NaWF6 (Fm-3m): calculated and measured properties

Lattice constant a: calculated: r2SCAN meta-GGA 8.298 Å | experiment: 8.18 Å (powder X-ray diffraction)